First-principles data

crystal & space group & case & theory & remark & result & experiment \\
\hline
CsCOF3 & P21/c & Al substituting for C, 12.5% Al & HSE & - & lattice constant a 6.099 Å; lattice constant b 7.935 Å; lattice constant c 9.671 Å; mean distance from the doped site to its nearest neighbour 1.670 Å; change in volume per atom 1.713 % & - \\
La$_8$AsTe$_4$S$_3$ & R$\bar{3}$m & neutral antisite Te on the S sublattice, supercell of 32 atoms & GGA-PBEsol & - & density of states within about 0.4 eV of the Fermi level 0.496 states/eV per atom & - \\
HgHI & P1 & ultrathin sheet, 1-layer & PBEsol+D3 & - & electron affinity 4.38 eV & - \\
In$_3$AlN$_3$P (11$\bar{2}$0) surface & P3m1 & 7.1 Å thin film & vdW-DF2 & - & electron affinity 4.57 eV & - \\
Ti2Al2Hf2C5 & R-3m & - & HSE & - & density of states within about 0.4 eV of the Fermi level 0.198 states/eV per atom & - \\
Cs2RuCl5Br & I4mm, tetragonal & neutral V_Ru, 36-atom supercell, referenced to the pure elements & r²SCAN & - & formation energy 4.11 eV & - \\
Co$_2$HfSi$_2$ & I4/mmm & Pt incorporated on the Co sublattice, 1 out of 10 & SevenNet-0 (machine-learned potential) & - & substitution energy -0.14 eV & - \\
BeGeN$_2$ (010) surface & Pna2$_1$ & 11.8 Å thin film & GGA-PBEsol & - & surface energy 2.09 J/m2 & - \\
ordered Sc$_3$PTe$_{1.5}$S$_{0.5}$ & P$\bar{1}$ & N incorporated on the P sublattice, 1 out of 6 & r²SCAN & - & lattice constant a 3.855 Å; lattice constant b 7.961 Å; lattice constant c 8.849 Å; mean distance from the doped site to its 6 nearest neighbours 2.338 Å; change in volume per atom -2.138 % & - \\
TiMo$_2$Ga$_2$ (101) surface & P4/mbm & 9.1 Å thin film & r²SCAN & - & mean distance to the nearest neighbour 2.550 Å; distance between the film's outermost nuclei 7.978 Å; shortest distance between two atoms 2.478 Å & - \\
beta-gallium nitride & - & Ir incorporated on the Ga sublattice, 1 out of 16 & HSE & doubtful: it includes the strain energy of another functional's geometry & substitution energy 5.77 eV & - \\
NbRu$_3$Ge$_2$ & P4/mmm & - & GGA-PBEsol & - & elastic constant C33 353.4 GPa; elastic constant C44 75.59 GPa; Poisson's ratio (Hill average) 0.347; longitudinal speed of sound in a polycrystal 5.810 km/s; transverse speed of sound in a polycrystal 2.813 km/s; elastic Debye temperature 389.6 K & - \\
SrPdSb & - & (11$\bar{2}$0) slab, thickness ≈ 9 Å, indices referred to the ordered cell & r²SCAN & - & computed band gap 0.00 eV & - \\
dysprosium dihydride & Fm$\bar{3}$m & - & SevenNet-l3i5 (machine-learned potential) & - & volume 11.7 Å³/atom & volume = 11.72 Å³/atom (diffraction) \\
ZrTa$_5$Nb$_4$ & P4/mmm & - & GGA-PBEsol & - & formation energy 0.03 eV/atom & - \\
PdSe6I2 & - & Bi substituting for Se (site 2 of 3) in a sheet, 1 in 24 & r2SCAN+D3(BJ) & doubtful: a missing or small moment may come from starting with too little spin, or none & computed widest gap near the Fermi level 0.761 eV; computed gap between filled and empty levels 0.000 eV & - \\
CrCo$_5$Ga$_4$ (110) surface & P4/mmm & 8.0 Å thin film & GGA-PBEsol & - & surface energy 1.91 J/m2 & - \\
ZrRuFeSn & P$\bar{4}$3m & - & HSE & - & lattice constant a 6.306 Å; density 9.718 g/cm³; mean distance to the nearest neighbour 2.709 Å; mean distance from Ru to its 8 nearest neighbours 2.751 Å & - \\
Pd$_5$AuAs & P4/mmm & In incorporated on the Pd sublattice (11-fold site), 1 out of 20 & r²SCAN & - & substitution energy -0.20 eV & - \\
Rh$_2$Cu$_2$Zn$_3$ & R$\bar{3}$m & - & HSE & - & density of states within about 0.4 eV of the Fermi level 0.337 states/eV per atom; shear modulus (Hill average) 44.03 GPa; Young's modulus (Hill average) 120.0 GPa; elastic constant C11 252.3 GPa; elastic constant C12 108.0 GPa; elastic constant C13 88.77 GPa & - \\
AgGa$_6$Sn & P4/mmm & - & GGA-PBEsol & - & density of states within about 0.4 eV of the Fermi level 0.369 states/eV per atom & - \\
HfSbTe (100) surface & Immm & 7.7 Å thin film & GGA-PBEsol & - & density of states within about 0.2 eV of the Fermi level 0.572 states/eV per atom & - \\
W$_3$S$_2$ & I4/mmm & - & OFR2 & - & density of states within about 0.4 eV of the Fermi level 0.731 states/eV per atom & - \\
Cs$_2$PbF$_2$Cl$_2$ (100) surface & I4/mmm & 4.9 Å thin film & HSE & - & surface energy 0.13 J/m2 & - \\
CoNiW$_2$P$_4$ & P$\bar{3}$m1 & neutral antisite Ni on the Co sublattice, supercell of 32 atoms & DFT-LDA & - & density of states within about 0.4 eV of the Fermi level 0.324 states/eV per atom & - \\
hcp lithium & - & - & HSE & - & density of states within about 0.4 eV of the Fermi level 0.415 states/eV per atom & - \\
1T-niobium ditelluride & - & ultrathin sheet, 1-layer & PET-OMAD-S (machine-learned potential) & doubtful: it includes the strain energy of another functional's geometry & formation energy -0.39 eV/atom & - \\
C15 NbCo$_2$ & - & Pt incorporated on the Nb sublattice, 1 out of 8 & HSE & - & density of states within about 0.4 eV of the Fermi level 0.457 states/eV per atom; spin polarisation near the Fermi level 8.88 %; net spin moment of the cell 35.17 μB; largest spin moment on one atom 2.253 μB & - \\
Cd$_3$Se$_2$Te & I$\bar{4}$m2 & - & GLLB-SC & - & computed band gap 1.15 eV & - \\
Ru$_2$Al$_3$ & I4/mmm & Li incorporated on the Ru sublattice, with 5.56% lithium & HSE12 & - & density of states within about 0.4 eV of the Fermi level 0.169 states/eV per atom & - \\
Sc3Ni2Ga & P4/mmm & Cu substituting for Ni, 1 in 8 & r²SCAN & - & density of states within about 0.4 eV of the Fermi level 0.602 states/eV per atom & - \\
Mg2CdY3PtCu2 & Amm2 & - & r²SCAN & - & volume 21.4 Å³/atom & - \\